Calculated properties

rev-vdW-DF2 predicts that V$_{2}$Pt$_{3}$S$_{6}$Se$_{4}$ [P3m1] has a cell volume per atom of 19.3 A^3/atom.
r2SCAN gives K2TlNbO4 [I-42m] a formation enthalpy of -2.15 eV per atom.
WC predicts that LiLuTe2 [R-3m] has a conduction-band effective mass of 0.37 m_0.
PET-OMat-S (machine-learned potential) predicts that AuSe [C2/c] has a cell volume per atom of 23.7 A^3/atom. When AuSe (C2/m) is measured, the volume is 23.11 Å³/atom (diffraction).
r2SCAN gives SnGe$_{4}$SiN$_{8}$ [Pm] (+5.4% shear deformation between [100] and [010]) a conduction-band effective mass of 0.26 m_0.
r2SCAN gives KPH [P1] (-1.5% [100] uniaxial strain) (remark: doubtful: this method may have relaxed the cell to another structure than the given one) a conduction-band effective mass of 0.52 m_0.
PBEsol+SOC predicts that Nb$_{4}$CrCuB$_{4}$ [P4/m] has an electronic DOS in a window of about ±0.2 eV centered on the Fermi energy of 0.245 states/eV per atom.
LDA predicts that a sheet of PbFI (+1% in-plane uniaxial strain perpendicular to the shortest lattice vector) has a VBM depth below vacuum of 6.69 eV.
MACE-MPA-0 (machine-learned potential) gives NiAuAgIn [F-43m] a cell volume per atom of 16.9 A^3/atom.
EAM (force field) gives FePtPdNi [Pmm2] (remark: without LO-TO splitting) a highest Γ-point phonon frequency of 255 1/cm.
PBEsol predicts that hexagonal Ge$_{2}$Bi$_{2}$Te$_{5}$ has a conduction-band effective mass of 0.13 m_0.
r2SCAN predicts that Mg$_{6}$Pd$_{2}$AlGa [Pmm2] has a cell volume per atom of 19.0 A^3/atom.